How well do first-principles methods describe BaMgF4 (Cmc21)?

### Density
| source | value | notes |
|---|---|---|
| expt. | 4.5 g/cm³ | - |
| expt. | 4.539 g/cm³ | orthorhombic, 293 K, X-ray density |
| r²SCAN+rVV10 | 4.64 g/cm³ | calculated |
| HSE06 hybrid DFT | 4.45 g/cm³ | calculated |
| r2SCAN meta-GGA | 4.54 g/cm³ | calculated |
| DFT (PBE) | 4.32 g/cm³ | calculated |
| PBE0 | 4.45 g/cm³ | calculated |
| HSEsol | 4.63 g/cm³ | calculated |

### Shear modulus
| source | value | notes |
|---|---|---|
| expt. | 33.18 GPa | orthorhombic, 293 K, Hill average of measured single-crystal constants, ultrasonic pulse |
| revPBE+D3 | 28.5 GPa | calculated |
| PBE0 | 31.6 GPa | calculated |
| DFT-LDA | 35.6 GPa | calculated |
| rev-vdW-DF2 | 31.8 GPa | calculated |
| RPBE | 24.7 GPa | calculated |
| r²SCAN0 | 35.6 GPa | calculated |
| r2SCAN meta-GGA | 34 GPa | calculated |
| r²SCAN+D4 | 34.6 GPa | calculated |
| B3LYP | 30.4 GPa | calculated |
| HSE06 hybrid DFT | 31.4 GPa | calculated |
| AM05 | 29.5 GPa | calculated |
| DFT (PBE) | 28.3 GPa | calculated |
| r²SCAN+rVV10 | 36 GPa | calculated |
| DFT (PBEsol) | 31.2 GPa | calculated |

### Volume
| source | value | notes |
|---|---|---|
| expt. | 14.44 Å³/atom | 100 K, diffraction |
| DFT-LDA | 13.62 Å³/atom | calculated |
| LAK | 14.48 Å³/atom | calculated |
| RPBE | 16.15 Å³/atom | calculated |
| HSE06 hybrid DFT | 14.78 Å³/atom | calculated |
| DFT (PBEsol) | 14.46 Å³/atom | calculated |
| r²SCAN, at 300 K with vibrations | 14.77 Å³/atom | calculated |
| r2SCAN meta-GGA | 14.48 Å³/atom | calculated |
| rVV10 | 14.77 Å³/atom | calculated |
| HSEsol | 14.21 Å³/atom | calculated |
| revPBE | 15.95 Å³/atom | calculated |
| optB88-vdW | 14.65 Å³/atom | calculated |
| DFT (PBE) | 15.24 Å³/atom | calculated |
| optB86b-vdW | 14.62 Å³/atom | calculated |
| B3LYP | 15.11 Å³/atom | calculated |

### Bulk modulus
| source | value | notes |
|---|---|---|
| expt. | 60.65 GPa | orthorhombic, 293 K, adiabatic, Hill average of measured single-crystal constants, ultrasonic pulse |
| HSE06 hybrid DFT | 60.9 GPa | calculated |
| B3LYP, Reuss's bound, as under hydrostatic pressure | 56.7 GPa | calculated |
| optB88-vdW, Reuss's bound, as under hydrostatic pressure | 56.4 GPa | calculated |
| DFT-LDA | 66.3 GPa | calculated |
| r²SCANh | 61.8 GPa | calculated |
| PBE0 | 60.8 GPa | calculated |
| r²SCAN+rVV10, Reuss's bound, as under hydrostatic pressure | 57 GPa | calculated |
| r2SCAN meta-GGA | 61 GPa | calculated |
| DFT (PBEsol) | 61 GPa | calculated |
| PBE+D3, Reuss's bound, as under hydrostatic pressure | 55.4 GPa | calculated |
| r²SCAN, Reuss's bound at 300 K | 55.7 GPa | calculated |
| r²SCAN+D3 | 61.2 GPa | calculated |
| DFT (PBE) | 57.1 GPa | calculated |
| PET-MAD, Reuss's bound at 300 K, on a structure that the potential relaxed and DFT didn't | 56.9 GPa | calculated |